{"compound": "GeSb2Se4", "space_group": "R3m", "system": "sheet, 1 layer", "method": "r2SCAN", "remark": "doubtful: it includes the strain energy of another functional's geometry", "formation enthalpy [eV/atom]": -0.21}
{"compound": "In₄B₂As₅P", "space_group": "P1, no. 1", "method": "r2SCAN", "remark": "doubtful: it includes the strain energy of another functional's geometry", "formation enthalpy [eV/atom]": -0.13}
{"compound": "HfZrSi2", "space_group": "Pmn21", "method": "PET-OMAD-S (machine-learned potential)", "formation enthalpy [eV/atom]": -0.97}
{"compound": "Bi₂Sb₂Se₃Te₃", "space_group": "Pm, no. 6", "method": "PBEsol+D3(BJ)", "remark": "doubtful: it includes the strain energy of another functional's geometry", "formation enthalpy [eV/atom]": -0.20}
{"compound": "Ga5PAs4", "space_group": "R3m", "method": "PBE", "formation enthalpy [eV/atom]": -0.36}
{"compound": "BaCaZr₂O₆ (barium calcium zirconium oxide)", "space_group": "I4̄2m, no. 121", "method": "PBEsol", "formation enthalpy [eV/atom]": -3.35}
{"compound": "YScIn₂N₄ (yttrium scandium indium nitride)", "space_group": "R3m, no. 160", "method": "LDA", "remark": "doubtful: it includes the strain energy of another functional's geometry", "formation enthalpy [eV/atom]": -1.13}
{"compound": "Hg3S2Te", "space_group": "P3m1", "method": "PBE", "formation enthalpy [eV/atom]": -0.12}
{"compound": "WTi₃C₄ (tungsten titanium carbide)", "space_group": "R3̄m, no. 166", "method": "MACE-MPA-0 (machine-learned potential)", "formation enthalpy [eV/atom]": -0.68}
{"compound": "Fe-Co-Ni compound FeCoNi₂", "space_group": "Pmm2, no. 25", "method": "PBE", "formation enthalpy [eV/atom]": -0.02}
{"compound": "Cs₂PbSnBr₆ (cesium lead tin bromide)", "space_group": "P4/mmm, no. 123", "method": "revPBE+D3(BJ)", "formation enthalpy [eV/atom]": -1.73}
{"compound": "AlIn2GaTe4", "space_group": "I422", "method": "PBEsol", "formation enthalpy [eV/atom]": -0.11}
{"compound": "InSe (indium selenide)", "space_group": "R3m, no. 160", "system": "freestanding sheet, 1L", "method": "optB88-vdW", "remark": "doubtful: it includes the strain energy of another functional's geometry", "formation enthalpy [eV/atom]": -0.43}
{"compound": "Li₂TaNbO₆ (lithium tantalum niobium oxide)", "space_group": "Amm2, no. 38", "method": "PBEsol", "formation enthalpy [eV/atom]": -2.57}
{"compound": "Cu2In2SSe3", "space_group": "C2", "method": "PBE", "formation enthalpy [eV/atom]": -0.45}
{"compound": "HfZrSn2O8", "space_group": "Pmm2", "method": "MACE-MPA-0 (machine-learned potential)", "formation enthalpy [eV/atom]": -2.54}
{"compound": "Mn₂Zr Laves phase", "method": "PBEsol", "formation enthalpy [eV/atom]": -0.23, "measured": "formation enthalpy -0.2301 eV/atom (high-temperature drop calorimetry)"}
{"compound": "Si₄GeSn₃", "space_group": "P2, no. 3", "method": "PBEsol", "formation enthalpy [eV/atom]": 0.13}
{"compound": "Hf₂ZrTi₂S₁₀ (hafnium zirconium titanium sulfide)", "space_group": "C2, no. 5", "method": "MACE-MPA-0+D3(BJ) (machine-learned potential)", "formation enthalpy [eV/atom]": -1.55}
{"compound": "BiGa₆PO₁₄", "space_group": "R3m, no. 160", "method": "WC", "remark": "doubtful: it includes the strain energy of another functional's geometry", "formation enthalpy [eV/atom]": -1.66}
{"compound": "Sn2SO3", "space_group": "R-3m", "method": "MACE-MPA-0 (machine-learned potential)", "formation enthalpy [eV/atom]": -1.28}
{"compound": "AlGaNAs", "space_group": "P222₁, no. 17", "method": "PET-OMAD-S (machine-learned potential)", "formation enthalpy [eV/atom]": -0.39}
{"compound": "Sn5Si4C3", "space_group": "Cm", "method": "LDA", "remark": "doubtful: it includes the strain energy of another functional's geometry", "formation enthalpy [eV/atom]": 0.52}
{"compound": "CuTlSe2", "space_group": "I-42d", "method": "MACE-MPA-0 (machine-learned potential)", "formation enthalpy [eV/atom]": -0.24, "measured": "formation enthalpy -97.91 kJ/mol (298 K, EMF with Cu4RbCl3I2 solid electrolyte)"}